DFT results

Q: What does optB86b-vdW give for rhombohedral (NH$_4$)$_2$Pb$_2$BiTe$_3$F$_3$ in R3m, #160?
A: The volume per atom is 17.6 Å³/atom.

Q: What does r²SCAN+D4 give for trigonal Li$_4$Cu$_2$Te$_3$ in P-3m1, #164?
A: The volume per atom is 20.6 Å³/atom.

Q: What does r2SCAN give for LiVO3 in P21/c?
A: The volume per atom is 11.8 Å³/atom.

Q: What does r2SCAN give for antiperovskite Mn$_3$HgN in Pm-3m, #221?
A: The volume per atom is 13.8 Å³/atom.

Q: What does r²SCAN+rVV10 give for orthorhombic NaB$_{12}$N$_{12}$(N$_3$) in Amm2, #38?
A: The volume per atom is 9.8 Å³/atom.

Q: What does r²SCAN+U give for Nb3V3O8 in P2/m?
A: The volume per atom is 11.2 Å³/atom.

Q: What does PBEsol give for trigonal Ga$_6$ON$_5$ in P3m1, #156?
A: The volume per atom is 11.7 Å³/atom.

As measured, Sr3UO6 (P21/c) has a volume of 16.09 Å³/atom (diffraction).
Q: What does r²SCAN+U give for Sr3UO6 in P21/c?
A: The volume per atom is 16.2 Å³/atom.

Q: What does r2SCAN give for triclinic CaBi$_2$O$_4$ in P1, #1?
A: The volume per atom is 17.2 Å³/atom.

Q: What does r2SCAN give for monoclinic Np$_3$O$_8$ in Pm, #6?
A: The volume per atom is 15.0 Å³/atom.

Q: What does r2SCAN give for orthorhombic ordered Cs$_{1.5}$K$_{0.5}$HfO$_3$ in Ama2, #40?
A: The volume per atom is 20.6 Å³/atom.

Task: estimate the r²SCAN+U result for BeWO4 in I41/a.
Answer: volume per atom 8.4 Å³/atom